DFT results

HSE06 gives the (11-20) facet of ordered Hg0.5Zn0.5S0.5Se0.5 in P3m1 (8.1 Å film) a theoretical smallest direct gap of 2.178 eV.
LDA gives ZrSiC2 in R3m a theoretical smallest direct gap of 0.952 eV.
optB88-vdW predicts that the (11-20) facet of ordered PbTe0.5S0.5 in R-3m (10.9 Å film) has a theoretical smallest direct gap of 0.343 eV.
HSE06 predicts that the (11-20) facet of C1 Si1 Sn1 in P3m1 (3.6 Å film) has a theoretical smallest direct gap of 1.876 eV.
GLLB-SC gives the (11-20) facet of ordered Cd0.5Zn0.5Te in P3m1 (4.4 Å film) a theoretical smallest direct gap of 4.079 eV.
r2SCAN predicts that the (001) facet of B1 AgCl (13.6 Å film) has a theoretical smallest direct gap of 2.792 eV. Measurements on bulk AgCl (Fm-3m) find a smallest direct gap of 5.1 eV (roughly, at an unstated temperature, from the absorption edge).
HSE06@PBE gives a two-dimensional crystal of ordered Hf0.25Zr0.75Se2 in P-3m1 (3 layers) a theoretical smallest direct gap of 1.054 eV.
r2SCAN+D4 predicts that the (10-10) facet of wurtzite CdTe (15.9 Å film) has a theoretical smallest direct gap of 1.553 eV. Measurements on CdTe (P63mc) find a band gap of 1.47 eV (film, UV-Vis absorption).
HSE06@PBE predicts that the (11-20) facet of Al1 B1 N1 P1 in P3m1 (9.5 Å film) has a theoretical smallest direct gap of 2.398 eV.
PBE+D3(BJ) gives the (0001) surface of Li3Bi in P63/mmc (17.0 Å film) a theoretical smallest direct gap of 0.917 eV.
HSEsol predicts that the (010) facet of Ag3 Cl5 Na2 in C2/m (5.9 Å film) has a theoretical smallest direct gap of 3.430 eV.
LDA predicts that the (110) facet of galena (PbS) in Fm-3m (12.5 Å film) has a theoretical smallest direct gap of 0.843 eV. As measured, bulk PbS (rocksalt, Fm-3m) has a smallest direct gap of 0.41 eV (300 K).
WC gives In2GaP3 in I-4m2 a theoretical smallest direct gap of 0.765 eV.
PBE+D3(BJ) gives the (001) facet of Ca1 O1 (7.2 Å film) (remark: doubtful) a theoretical smallest direct gap of 3.639 eV. Experimentally, bulk Ca1 O1 (NaCl type, Fm-3m) has a smallest direct gap of 6.88 eV (single crystal, 2 K, direct gap at X point).
HSE06 predicts that Al2 As1 In1 P2 in Imm2 has a theoretical smallest direct gap of 1.904 eV.
rev-vdW-DF2 predicts that a two-dimensional crystal of Mo1 Se1 Te1 in P63mc (2 layers) has a theoretical smallest direct gap of 0.719 eV.
AM05 gives the (010) facet of As2 Ga3 Sb1 in Imm2 (18.8 Å film) a theoretical smallest direct gap of 0.427 eV.
r2SCAN+D3(BJ) gives a sheet of Janus SnSSe in P3m1 (1 layer) a theoretical smallest direct gap of 1.686 eV.
PBEsol predicts that the (111) facet of antifluorite Na2O (9.6 Å film) has a theoretical smallest direct gap of 1.640 eV.
PBE+D3(BJ) predicts that a two-dimensional crystal of ordered Sb2Se1.5Te1.5 in Pm (2 layers) has a theoretical smallest direct gap of 0.651 eV.
HSE06@PBE predicts that the (010) facet of α-SnS (4.0 Å film) has a theoretical smallest direct gap of 1.973 eV. Measurements on bulk SnS (orthorhombic layered, Pnma) find a smallest direct gap of 1.33 eV (single crystal, 300 K, spectroscopic ellipsometry).
rVV10 predicts that a two-dimensional crystal of 3R-MoSSe (3 layers) has a theoretical smallest direct gap of 0.700 eV.
HSE06@PBE gives Al5P3As2 in Imm2 a theoretical smallest direct gap of 2.193 eV.
rev-vdW-DF2 gives a sheet of α-GeSe in Pnma (2 layers) a theoretical smallest direct gap of 1.004 eV. As measured, GeSe (Pnma) has a smallest direct gap of 1.52 eV (nanostructure, 4 layers, diffuse reflectance).
HSE06 predicts that B2 Te5 in I4/m has a theoretical smallest direct gap of 1.677 eV.
PBE gives beta-Si3N4 in P63/m a theoretical smallest direct gap of 4.486 eV. Measurements on Si3N4 (c (cubic), Fd-3m) find a band gap of 4.8 eV.
PBE0@PBE predicts that Ba1 F4 Zn1 in Cmc21 has a theoretical smallest direct gap of 8.084 eV.
HSE06@PBE predicts that a two-dimensional crystal of beta-GaS in P63/mmc (3 layers) has a theoretical smallest direct gap of 2.892 eV. When bulk GaS (P63/mmc) is measured, the smallest direct gap is 2.92 eV (modulated reflectance at room temperature).
HSE06@PBE predicts that ordered W0.5Mo0.5O3 in Amm2 has a theoretical smallest direct gap of 2.515 eV.
LDA predicts that a (110) surface slab of S2 Si1 (about 10 Å thick, with O for the outermost S) has a theoretical smallest direct gap of 3.048 eV.
PBEsol predicts that the (11-20) facet of Al2 As3 Ga1 in P3m1 (4.0 Å film) has a theoretical smallest direct gap of 1.867 eV.
PBEsol gives the (100) facet of As1 Ga3 Sb2 in I-4m2 (4.2 Å film) a theoretical smallest direct gap of 0.739 eV.